Calculated properties

CaF2-type CoSi2, neutral V_Co, 24-atom cell, Co-rich | MACE-MPA-0 (machine-learned potential) | E_form: 2.84 eV
GeSi5N8 [Pm], C_N (site 6 of 8), 1 in 24 | r2SCAN | energy of substitution: 3.41 eV
Tl2FeGeTe4(100) slab [I-42m], 12.3 Å film | PBE (remark: doubtful: it includes the strain energy of another functional's geometry) | surface energy: 0.18 J/m2
gamma-Y2Si2O7(010) slab, 16.2 Å film | AM05 | EA: 1.81 eV
NbMoGe4 [Pmc21] | PBE | DOS near EF (about ±0.4 eV): 0.373 states/eV per atom
Ag(001) slab [Fm-3m], 8.0 Å film | PBE | vacuum work function: 3.92 eV [experimental value: work function = 4.64 eV (fcc, single crystal, (001) face)]
Sc2InAl2N5 [Cm], neutral V_N (next to 2 Al, 2 In and 2 Sc), 30-atom cell, from the pure elements | SevenNet-l3i5 (machine-learned potential) | E_form: 2.29 eV
HfSiTe, Se substituting for Te in a sheet, under +0.5% of biaxial strain in its plane, 1 in 8 | rev-vdW-DF2 (remark: doubtful: it includes the strain energy of another functional's geometry) | energy of substitution: -0.92 eV
BaSi2 [Pnma], In_Si (site 3 of 3), 1 in 16 | HSE06 (remark: doubtful: the moment doesn't fit the electron count, so bands are partly filled on this k-mesh) | calculated largest gap near EF: 0.418 eV | calculated energy separation between the highest filled and lowest empty states: 0.000 eV | cell spin magnetic moment: 0.501 μB | largest atomic spin magnetic moment: 0.066 μB [experimental value: undoped BaSi2 (orthorhombic BaSi2 type, Pnma): band gap = 1.3 eV (300 K, indirect)]
ZrTe5 [Cmcm], two-dimensional (2D) nanosheet, 3 layers | LDA | calculated band-gap energy: 0.00 eV [experimental value: ZrTe5 (Cmcm): band gap = 0.08 eV (monolayer, 2D topological insulator gap, at surface step edge)]
Fe2SeTe [P-6m2] | PBEsol (remark: without LO-TO splitting) | highest Γ-point phonon frequency: 216 cm-1
HfTaSe4 [C2/m], two-dimensional (2D) nanosheet, 3 layers | PBE+D3(BJ) | calculated band-gap energy: 0.00 eV
VWSi4(010) slab [Cmmm], 3.9 Å film | LDA (VWN) | calculated band-gap energy: 0.00 eV
ZrN(10-10) slab [P63/mmc], 5.5 Å film | PBEsol | average nearest-neighbor distance ⟨dNN⟩: 2.189 Å | distance between the top and bottom atomic planes of the slab: 4.048 Å | minimum distance between any two atoms: 2.170 Å
HfZrAl6 [Cmcm] | r2SCAN | mass density: 5.267 g cm⁻³ | average nearest-neighbor distance ⟨dNN⟩: 2.817 Å | length of lattice vector a: 5.637 Å | length of lattice vector b: 17.13 Å | unit cell dimension c: 5.638 Å | mean nearest-neighbour (NN) distance of zirconium for a coordination number of 12: 2.892 Å
Cd3ZnSe2Te2 [Cmm2] | HSE06@PBE | calculated band-gap energy: 1.33 eV
Ga8Se5S3, neutral S vacancy (site 1 of 3) in a sheet, 32-atom cell | PBEsol | EA: 4.91 eV
AlSb, (110) film, about 9 Å thick, with As for the outermost Sb | HSE06@PBE | ionization energy: 5.32 eV
α-cristobalite GeO2, Sb_Ge, 1 in 8 | PBEsol | length of lattice vector a: 4.973 Å | unit cell dimension c: 7.551 Å | avg. dopant–NN distance (4 neighbors): 1.993 Å | volumetric strain based on volume per atom: 5.355 %
SrHg [R-3m] | PBEsol | volume: 30.1 Å³/atom [experimental value: SrHg (Pm-3m): volume = 30.16 Å³/atom (diffraction)]
CaRh2 [Fd-3m] | MS2 | DOS near EF (about ±0.4 eV): 0.855 states/eV per atom
GaBP2 [R3m], Zn_Ga, under +1% of biaxial strain in the (0001) plane ({111} on the underlying cubic axes), 1 in 7 | SCAN (remark: doubtful: it includes the strain energy of another functional's geometry) | energy of substitution: 0.56 eV
AgCuCl2(11-20) slab [P3m1], 5.9 Å film | HSEsol | EA: 3.78 eV
Na2CuInP2 [P-4m2] | PBE | volume: 20.3 Å³/atom